Computed values

According to evGW@r2SCAN, Zn2PbSe4 (I-4) has a calculated band gap E_g of 0.88 eV.
According to HSE06+D3(BJ), ordered PtS0.2Se0.8Te (P3m1) has a calculated band gap E_g of 0.00 eV.
According to DFT-r2SCAN, silver indium telluride (AgInTe2) (P3m1) (-1.6% biaxial strain in the (0001) plane) has a calculated band gap E_g of 0.00 eV. Measurements on unstrained AgInTe2 (I-42d) find a band gap of 1.04 eV.
At the DFT-HSE06 level, MnIrCoAl (F-43m) shows a calculated band gap E_g of 0.00 eV.
According to DFT-HSE06, Bi2Ge2Se7 (C2/m) has a calculated band gap E_g of 0.40 eV.
According to DD-r2SCANH, beta-indium monoselenide (+2% uniaxial strain along [0001], other dimensions held) has a calculated band gap E_g of 1.70 eV. In the lab, unstrained InSe (P63/mmc) shows a band gap of 1.34 eV (single crystal, 17 K, optical absorption edge).
At the B1WC level, scheelite lutetium orthovanadate (-3.6% biaxial strain in the (110) plane) shows a calculated band gap E_g of 3.72 eV. When LuVO4 (I41/amd) is measured, the optical gap is 3.76 eV (at an unstated temperature, by optical absorption, on a single crystal).
At the DFT (LDA) level, Cs2LiFeC6N6 (Fm-3m) shows a calculated band gap E_g of 0.00 eV.
At the DFT-HSE06 level, YCo2Si2 (I4/mmm) (at 20 GPa) shows a calculated band gap E_g of 0.00 eV.
According to PBE0@PBE, CuAu-ordered In0.5Ga0.5P (+2.4% biaxial strain in the (001) plane) has a calculated band gap E_g of 2.21 eV. When unstrained In0.5Ga0.5P (alloy, F-43m) is measured, the band gap is 1.9 eV (298 K, direct, random alloy (disordered Ga/In)).
At the HISS level, La3Al15Si5O37 (Cc) shows a calculated band gap E_g of 7.21 eV.
At the DFT-HSE06 level, CdZrN2 (I41/amd) shows a calculated band gap E_g of 1.54 eV.
According to v2-sregTM, Mn2SnPb3 (Fmm2) (+2.4% biaxial strain in the (001) plane) has a calculated band gap E_g of 0.00 eV.
According to HISS, CoSn4 (Ccce) (on the lattice of AuSn4) has a calculated band gap E_g of 0.00 eV.
According to DFT-HSE06, CsKNaAs (P-3m1) (on the lattice of CsKNaP) has a calculated band gap E_g of 1.02 eV.
At the sX-LDA level, Ca3FeNb2O9 (P-3m1) shows a calculated band gap E_g of 0.00 eV.